DFT results

Compound & Space group & System & observed & Method & Remark & Result \\
\hline
Cd4ZnO5 & No. 166 & (0001) biaxial strain, ε = +0.8% & Cd0.8Zn0.2O (alloy, Fm-3m): optical gap = 2.52 eV (film, Optical gap) & DFT (LDA) & - & calculated energy gap 0.00 eV \\
In2Ga2AlP5 & No. 21 & - & - & DFT (r2SCAN) & - & E_f -0.48 eV/atom \\
RuMoCN & P3m1 & - & - & DFT-PBE & doubtful: it includes the strain energy of another functional's geometry & E_f -0.04 eV/atom \\
plumbous iodide (PbI2) & - & sheet, +2% equibiaxial in-plane strain & - & CHGNet 0.3.0 (machine-learned potential) & - & lowest zone-center optical phonon frequency (negative if imaginary) 21.97 cm⁻¹ \\
Ba2RuNbO6 & No. 123 & at p = 1.5 GPa & - & DFT-PBEsol & - & DOS within ~0.2 eV of EF 0.301 states/eV per atom; max. atomic spin moment ms 0.054 μ_B; spin polarization ratio near the Fermi energy 4.57 % \\
MgZnF4 & No. 141 & - & - & rev-vdW-DF2 & - & electron effective mass m* 0.47 m_e \\
anti-K2NiF4-type Ba4Sb2O & - & - & volume = 33.55 Å³/atom (diffraction) & PBE+D3(BJ) & - & average volume per atom 35.4 Å³/atom \\
CrW2CN2 & Imm2 & - & - & DFT (r2SCAN) & not the ground state & calculated energy gap 0.00 eV \\
NiCo2Al3 & P-3m1 & - & - & DFT-PBE & - & density 6.020 g/cm³; mean nearest-neighbour (NN) spacing 2.476 angstrom; a 4.061 angstrom; cell parameter along the c axis 4.973 angstrom; Co-site bond length averaged over the 8 nearest neighbours 2.484 angstrom \\
Si2CGe & No. 156 & at p = 8 GPa & - & DFT (LDA) & - & DOS within ~0.2 eV of EF 0.262 states/eV per atom \\
InBi & Pm-3m & - & - & DFT (r2SCAN) & doubtful: it includes the strain energy of another functional's geometry & energy relative to the P4/nmm phase 113.8 meV atom⁻¹ \\
La2RuAlO6 & No. 148 & uniaxially strained by -1.5% along [0001] & - & DFT-PBEsol & - & a 5.560 angstrom; cell parameter along the c axis 12.82 angstrom; density 7.286 g/cm³; mean nearest-neighbour (NN) spacing 2.012 angstrom; shortest O nearest-neighbour distance 1.894 angstrom; largest O–ligand distance in the first coordination shell 2.032 angstrom \\